First-principles data

We ran v2-sregTM on MoIrCo3Ni3 (No. 115) and found that its magnetic moment per atom is 0.55 μ_B/atom. We ran hybrid DFT (HSE06) on Co2Pd2Cu3 (Imm2) and found that its magnetic moment per atom is 0.71 μ_B/atom. When Sc3Cu4 (I4/mmm) is calculated with HISS, the magnetic moment per atom is 0.14 μ_B/atom. When SrSiO3 (No. 221) (-0.5% (001) biaxial strain) is calculated with DFT (PBEsol) (remark: doubtful), the hole conductivity effective mass (directional harmonic mean) is 0.857 m_e. When TiRuAl5 (No. 123) (-2% (001) biaxial strain) is calculated with PET-OMAD-S (machine-learned potential), the energy difference ΔE with respect to the unstrained lattice is 7.488 meV per atom and the average in-plane normal stress (+ tensile, − compressive) is -3.915 GPa. When Nb2MnAu9 (No. 123) is calculated with hybrid DFT (HSE06), the D(E) averaged from about 0.4 eV below to about 0.4 eV above EF is 0.419 states/eV per atom, the spin polarization P close to the Fermi level is -17.70 % and the largest on-site spin moment is 4.662 μ_B. We ran hybrid DFT (HSE06) on α-GeSe and found that its computed band gap Eg is 1.41 eV. When it is measured, the band gap is 1.08 eV (powder, optical reflectance). When BiInSe3 (No. 160) is calculated with RPA@r2SCAN, the E_form is -0.52 eV/atom. When LiNbSe3 (R-3) is calculated with MACE-MPA-0 (machine-learned potential), the mean atomic volume is 22.8 A^3/atom. We ran HSEsol+SOC on NiAs-type AlAs (P63/mmc) (-1% uniaxial strain along [0001]) and found that its mean atomic volume is 17.6 A^3/atom. In experiments on unstrained AlAs (F-43m), the volume is 22.67 Å³/atom (diffraction). When Hf3S5Te (No. 156) (+1.2% (0001) biaxial strain) is calculated with r2SCAN+D3(BJ), the out-of-plane strain normal to (0001) is -0.556 %. We ran hybrid DFT (HSE06) on NaLiPb2Cl6 (No. 146) (in the unit cell of NaLiSn2Cl6) and found that its me* is 1.31 m_e. When Cd4S3Te (No. 15) is calculated with DFT (PBEsol), the mean Cd-site bond distance (CN = 6) is 2.791 angstrom. We ran DFT (r2SCAN) on Cs2Hg2Br2I3Cl (No. 6) (uniaxial strain ∥ [001]: -0.8%) and found that its mean atomic volume is 45.2 A^3/atom. When Ba4Pt (No. 221) is calculated with hybrid DFT (HSE06), the mean atomic volume is 52.8 A^3/atom. We ran DFT (PBEsol) on SnGe3STeSe2 (No. 38) and found that its theoretical density is 5.803 g cm⁻³, its average nearest-neighbor distance ⟨dNN⟩ is 2.660 angstrom, its lattice constant a is 7.995 angstrom, its b-axis length is 11.45 angstrom and its cell parameter along the c axis is 8.181 angstrom.